Simulation summary

As measured, unstrained ZnS (F-43m) has a volume of 19.78 Å³/atom (diffraction). zinc-blende ZnS (-3% biaxial strain in the (001) plane) was studied in TPSS, where its average volume per atom equals 19.3 Å³/atom.

Experimentally, AlAs (F-43m) at ambient pressure has a volume of 22.67 Å³/atom (diffraction). Within DFT (PBEsol), B3 AlAs (at 4 GPa) is found to have an average volume per atom of 21.8 Å³/atom.

In experiments on K (Im-3m), the volume is 71.77 Å³/atom (66 K, diffraction). hexagonal close-packed K was studied in r2SCAN meta-GGA, where its average volume per atom equals 76.7 Å³/atom.

Experimentally, Ca3NSb (Pm-3m) has a volume of 22.87 Å³/atom (diffraction). Within r2SCAN meta-GGA, Ca3NSb (#221) is found to have an average volume per atom of 23.0 Å³/atom.

In the lab, unstrained ZnO (P63mc) shows a volume of 11.80 Å³/atom (diffraction). Within DFT (PBEsol), wurtzite ZnO (#186) (-0.75% biaxial strain in the (0001) plane) is found to have an average volume per atom of 11.7 Å³/atom.

Experiment gives Ti2N (P42/mnm) a volume of 12.37 Å³/atom (diffraction). Within DFT (PBEsol), ε-Ti2N (#136) is found to have an average volume per atom of 12.0 Å³/atom.

Within DFT (PBE), scandium indium nitride (ScInN2) (#156) (-2% biaxial strain in the (0001) plane) is found to have an average volume per atom of 15.0 Å³/atom.

Within DFT (PBEsol), scandium aluminum nitride (ScAl2N3) (#156) (+2% uniaxial strain along [0001]) is found to have an average volume per atom of 11.8 Å³/atom.

InBPSb (#160) (+1.5% biaxial strain in the (0001) plane) was studied in PET-MAD-S 1.6 (machine-learned potential), where its average volume per atom equals 22.3 Å³/atom.

Experiment gives ZnSe (F-43m) a volume of 22.76 Å³/atom (diffraction). sphalerite ZnSe was studied in LAK, where its average volume per atom equals 23.8 Å³/atom.

In the lab, CoSi2 (Fm-3m) at ambient pressure shows a volume of 12.87 Å³/atom (diffraction). fluorite-type CoSi2 (#225) (at 2 GPa) was studied in AM05, where its average volume per atom equals 12.3 Å³/atom.

Experiment gives MgO (Fm-3m) a volume of 9.35 Å³/atom (300 K, diffraction). rock-salt MgO was studied in PBE+D3(BJ), where its average volume per atom equals 9.5 Å³/atom.

Within DFT-LDA, lanthanum scandium phosphide (LaSc3P4) (#221) is found to have an average volume per atom of 20.0 Å³/atom.

Experimentally, Mg (P63/mmc) has a volume of 23.79 Å³/atom (diffraction). hcp Mg (#194) was studied in DFT (PBEsol), where its average volume per atom equals 22.5 Å³/atom.

In experiments on Nb (Im-3m) at ambient pressure, the volume is 18.07 Å³/atom (diffraction). Within r2SCAN meta-GGA, body-centered cubic Nb (at 8 GPa) is found to have an average volume per atom of 17.3 Å³/atom.

In experiments on InP (F-43m) at ambient pressure, the volume is 25.03 Å³/atom (diffraction). cubic InP (#216) (at 1.5 GPa) was studied in DFT-LDA, where its average volume per atom equals 24.2 Å³/atom.